InGa4BAs6 (space group P3m1) by PET-MAD-S 1.6+D3(BJ) (machine-learned potential) → bulk modulus 71 GPa
Ba2Fe2OSe2F2 (space group I4/mmm) by SevenNet-l3i5 (machine-learned potential) → lowest optical phonon at the zone centre (negative if imaginary) 72.49 cm⁻¹
ordered MgS0.8Te0.2 (space group R3m) by PBEsol+D3(BJ) → hole mass (harmonic mean over directions) 0.446 m_e
V-Ag compound V3Ag (space group Cmmm) by SevenNet-l3i5 (machine-learned potential) → shear modulus (Hill average) 39.15 GPa, Young's modulus (Hill average) 107.6 GPa, Poisson's ratio (Hill average) 0.374, longitudinal speed of sound in a polycrystal 5.172 km/s, transverse speed of sound in a polycrystal 2.319 km/s, elastic Debye temperature 316.7 K
Cu2ZnSnS4 (space group I-42m) by DFT (r2SCAN) → lowest optical phonon at the zone centre (negative if imaginary) 75.19 cm⁻¹, mean lattice thermal conductivity at 300 K 9.816 W/(m K), lattice thermal conductivity across the c axis at 300 K 10.05 W/(m K), lattice thermal conductivity along the c axis at 300 K 9.346 W/(m K), mean lattice thermal conductivity at 300 K with a single isotope of each element 9.944 W/(m K) [experiment: thermal conductivity 3 W/(m K) (300 K, measured total conductivity of a poor electrical conductor)]
Mo-Rh-Ga compound MoRh3Ga2 (space group P4/mmm) by HSEsol → elastic constant C33 378.4 GPa, elastic constant C44 152.2 GPa, Poisson's ratio (Hill average) 0.286, longitudinal speed of sound in a polycrystal 6.277 km/s, transverse speed of sound in a polycrystal 3.434 km/s, elastic Debye temperature 480.3 K
α-Zn2V2O7 (space group C2/c), +0.75% shear strain between [010] and [100] by DFT (r2SCAN) → static dielectric constant 9.4 [experiment: unstrained Zn2V2O7 (C2/c): static permittivity 9.67 (polycrystal, microwave dielectric measurement)]
BaCaAuP (barium calcium gold phosphide) (space group F-43m) by WC → lowest optical phonon at the zone centre (negative if imaginary) 74.66 cm⁻¹
Al2B5N6P (space group R3m), +3% biaxial strain parallel to (0001) by DFT (PBEsol) → lowest optical phonon at the zone centre (negative if imaginary) 110.9 cm⁻¹
AlNbO4 (aluminum niobium oxide) (space group P21/c), using the ScNbO4 cell parameters by hybrid DFT (HSE06) → calculated band gap 3.09 eV
ordered CdS0.25Te0.75 (space group Cm) by DFT (r2SCAN) → lowest optical phonon at the zone centre (negative if imaginary) 29.58 cm⁻¹
NaLiMgSe2 (sodium lithium magnesium selenide) (space group I-4m2) by hybrid DFT (HSE06) → calculated band gap 2.77 eV